Computed values

PrRu4P12 (space group Im-3) by rev-vdW-DF2 (remark: 4f moments left out) → magnetic moment 0.00 Bohr magnetons per atom
orthorhombic Fe7C3 (space group Pnma, #62) by RPBE → bulk modulus 221 GPa; vs lab value: Fe7C3 (phase not stated): bulk modulus 186 GPa (300 K, ferromagnetic, powder X-ray diffraction)
ZrSiS (space group P4/nmm, #129) by hybrid DFT (HSE06) → E_f -1.35 eV/atom
orthorhombic SiSe2 (space group Ibam, #72) by OFR2 → E_f -0.42 eV/atom; vs lab value: formation enthalpy -180 kJ/mol (298 K, thermochemical tables)
hcp Lu by DFT (PBE) → isotropic shear modulus 32.2 GPa, effective isotropic Young modulus Y 78.5 GPa, isotropic Poisson ratio ν 0.221, elastic constant C11 91.8 GPa, elastic constant C12 29.1 GPa, elastic constant C13 21.5 GPa; vs lab value: shear modulus 27.2 GPa (hcp), Young's modulus 68.6 GPa, Poisson's ratio 0.261 (polycrystal, 295 K), C11 86.23 GPa (single crystal, ultrasonic), C12 32 GPa (hcp, single crystal, 300 K, adiabatic), C13 28 GPa (single crystal)
cubic Laves phase HfZn2 by r2SCAN+D4 → local spin moment on Hf 0.60 μ_B
Ti3O5(OH)2 (space group C2/m, #12) by MS2 → E_f -2.56 eV/atom
tetragonal Mn2B (space group I4/mcm, #140) by DFT (r2SCAN) → cell volume per atom 9.2 A^3/atom; vs lab value: volume 9.29 Å³/atom (diffraction)
chalcopyrite TlCuSe2 by BEEF-vdW → cell volume per atom 27.6 A^3/atom; vs lab value: volume 24.81 Å³/atom (diffraction)
Ba3V2O8 (space group R-3m, #166) by revPBE+D3 → E_f -2.84 eV/atom
Na2Ti2As2O (space group I4/mmm, #139) by RPBE → calculated energy band gap 0.11 eV
Yb2CdS4 (space group Fd-3m) by optB88-vdW → cell volume per atom 24.9 A^3/atom; vs lab value: volume 24.24 Å³/atom (diffraction)
Ta4AlC3 (space group P63/mmc) by RPBE → elastic constant C33 403 GPa, elastic constant C44 133 GPa, elastic constant C66 158 GPa
cubic Ag2MoO4 by DFT (LDA) → cell volume per atom 13.3 A^3/atom; vs lab value: volume 14.45 Å³/atom (298 K, diffraction)
delafossite CuInO2 (space group R-3m) by r2SCAN+D3 → E_f -1.33 eV/atom
ZnMoO4 (space group P-1, #2) by HSE06+D3 (remark: D3 may have made this false) → calculated energy band gap 5.29 eV; vs lab value: optical gap 3.96 eV (roughly, as the cut-off of a 2 mm thickness, at an unstated temperature, by optical transmission, on a single crystal)
demicheleite-(Cl) (BiSCl) by vdW-DF3-opt2 → calculated min. direct gap 1.84 eV; vs lab value: band gap 1.89 eV (SbSI type)
alpha-Al2O3 by revPBE → E_f -2.80 eV/atom; vs lab value: formation enthalpy -1675.7 kJ/mol (corundum, single crystal, 298.15 K, combustion calorimetry)
rock-salt AgBr (space group Fm-3m) by DFT (r2SCAN) → E_f -0.46 eV/atom; vs lab value: formation enthalpy -100.37 kJ/mol (298 K)
Ba4Cu3Ge20 (space group Pm-3n) by DFT (LDA) → E_f -0.33 eV/atom
perovskite NaOsO3 by DFT (PBE) → cell volume per atom 11.1 A^3/atom
ZnS2 (space group Pa-3, #205) by AM05 → calculated energy band gap 1.36 eV; vs lab value: band gap 2.7 eV
Rb2In2(Te4O10)(TeO3)2 (space group P-1), on the r2SCAN structure by QSGW → calculated energy band gap 6.27 eV
GdVO4 (space group I41/amd) by DFT (LDA) → unit-cell parameter a 7.110 Å, unit cell dimension c 6.236 Å; vs lab value: a = 7.21, c = 6.346 Å (298 K, powder XRD)